Calculated properties

Task: estimate the WC result for NbGeC$_2$ (P3m1) (keeping the NbSiC$_2$ lattice).
Answer: mean density of states in a window of roughly ±0.4 eV centred on E$_F$ 0.219 states/eV per atom

Q: What does PBE give for Li10LaBa (Pmmm, No. 47) (on the lattice of BaLaAg10)?
A: The mean density of states in a window of roughly ±0.4 eV centred on E$_F$ is 0.829 states/eV per atom.

Q: What does PBE+D4 give for CdSe (P$\bar{6}$m2)?
A: The mean density of states in a window of roughly ±0.4 eV centred on E$_F$ is 0.338 states/eV per atom and the energy difference ΔE with respect to the wurtzite phase is 256.7 meV/atom.

Q: What does SCAN give for Mg$_{10}$GeBi (C2) (remark: doubtful: the k-mesh, or the interpolation on it, may be too coarse)?
A: The mean density of states in a window of roughly ±0.4 eV centred on E$_F$ is 0.420 states/eV per atom.

Task: estimate the r²SCAN result for TaSb$_2$ (C2/m).
Answer: mean density of states in a window of roughly ±0.4 eV centred on E$_F$ 0.170 states/eV per atom

Q: What does LDA give for Ti$_3$CN$_2$ (Cmmm)?
A: The mean density of states in a window of roughly ±0.4 eV centred on E$_F$ is 0.352 states/eV per atom.

Task: estimate the PBEsol result for cubic RbCuF$_3$.
Answer: mean density of states in a window of roughly ±0.4 eV centred on E$_F$ 0.347 states/eV per atom, modulus of rigidity (Hill average) 35.80 GPa, Young's modulus (Voigt–Reuss–Hill average) 93.96 GPa, C$_{11}$ 125.1 GPa, C$_{12}$ 62.63 GPa and C$_{44}$ 39.21 GPa

Task: estimate the AM05 result for Ir$_2$Ni$_6$GeSi$_3$ (Pm) (remark: doubtful: the average over energy may be far from the value at the Fermi level itself, and can even change the other way).
Answer: mean density of states in a window of roughly ±0.4 eV centred on E$_F$ 0.437 states/eV per atom

Task: estimate the r²SCAN result for TaRuS$_4$ (P2$_1$/c) (at a pressure of 5 GPa).
Answer: mean density of states in a window of roughly ±0.4 eV centred on E$_F$ 0.417 states/eV per atom

Task: estimate the AM05 result for Ti$_2$Ni (Fd$\bar{3}$m) (at a pressure of 4.5 GPa) (remark: doubtful: the average over energy may be far from the value at the Fermi level itself, and can even change the other way).
Answer: mean density of states in a window of roughly ±0.4 eV centred on E$_F$ 1.451 states/eV per atom

Task: estimate the rev-vdW-DF2 result for Ta2W2Se5Te3 (P3m1) (+3% biaxial strain in the (0001) plane) (remark: doubtful: the average over energy may be far from the value at the Fermi level itself, and can even change the other way).
Answer: mean density of states in a window of roughly ±0.4 eV centred on E$_F$ 0.388 states/eV per atom

Q: What does LDA give for Zr$_2$Ti$_4$NbN$_7$ (R$\bar{3}$m) (at a pressure of 12 GPa)?
A: The mean density of states in a window of roughly ±0.4 eV centred on E$_F$ is 0.363 states/eV per atom.

Q: What does WC give for ScMn$_4$Al$_8$ (I4/mmm)?
A: The mean density of states in a window of roughly ±0.4 eV centred on E$_F$ is 0.668 states/eV per atom.

Task: estimate the LDA result for Al$_2$B$_4$N$_3$Sb$_3$ (P3m1).
Answer: mean density of states in a window of roughly ±0.4 eV centred on E$_F$ 0.253 states/eV per atom

Q: What does PBEsol give for HfNi$_3$ (R$\bar{3}$m)?
A: The mean density of states in a window of roughly ±0.4 eV centred on E$_F$ is 0.263 states/eV per atom.

Task: estimate the PBE+D3(BJ) result for Sr3Fe2O5Br2 (I4/mmm) (+1.5% uniaxial strain along [001]).
Answer: mean density of states in a window of roughly ±0.4 eV centred on E$_F$ 0.337 states/eV per atom, electron spin polarization in an energy window around E$_F$ -26.16 %, maximum local spin moment 3.270 Bohr magnetons, energy difference ΔE with respect to the unstrained lattice 0.226 meV/atom and uniaxial stress (+ tensile, − compressive) 0.452 GPa
Experiment gives unstrained Sr3Fe2O5Br2 (I4/mmm) an ordered moment of 4.08 μB (for Fe, 4 K, neutron powder diffraction).

Task: estimate the r²SCAN result for TaNb3V2C6 (C2/m).
Answer: mean density of states in a window of roughly ±0.4 eV centred on E$_F$ 0.406 states/eV per atom

Q: What does LDA give for V$_6$CN$_5$ (P2/m) (+2% (001) biaxial strain, out-of-plane dimension fixed)?
A: The mean density of states in a window of roughly ±0.4 eV centred on E$_F$ is 0.846 states/eV per atom.

Q: What does RPBE give for LiCo$_6$Ge$_3$Si$_3$ (P$\bar{6}$m2) (at a pressure of 3 GPa) (remark: doubtful: the average over energy may be far from the value at the Fermi level itself, and can even change the other way)?
A: The mean density of states in a window of roughly ±0.4 eV centred on E$_F$ is 0.576 states/eV per atom.

Task: estimate the r²SCAN result for Sn$_2$Re$_2$S$_7$Se (P3m1).
Answer: mean density of states in a window of roughly ±0.4 eV centred on E$_F$ 0.349 states/eV per atom

Task: estimate the rev-vdW-DF2 result for Na$_2$V$_3$S$_6$Te (P$\bar{6}$2m) (shear strain of +1.12% between the [0001] and [1$\bar{1}$00] directions).
Answer: mean density of states in a window of roughly ±0.4 eV centred on E$_F$ 0.428 states/eV per atom

Task: estimate the r²SCAN result for Zr10AlCd6Sn (P-31m).
Answer: mean density of states in a window of roughly ±0.4 eV centred on E$_F$ 1.053 states/eV per atom

Q: What does vdW-DF2 give for ordered Zr$_{0.125}$Ti$_{0.875}$Si (Pmmm)?
A: The mean density of states in a window of roughly ±0.4 eV centred on E$_F$ is 0.670 states/eV per atom.

Task: estimate the r²SCAN result for Hf$_3$NbO$_8$ (I$\bar{4}$2m) (-1.5% strain applied along the [001] axis) (remark: doubtful: the average over energy may be far from the value at the Fermi level itself, and can even change the other way).
Answer: mean density of states in a window of roughly ±0.4 eV centred on E$_F$ 0.333 states/eV per atom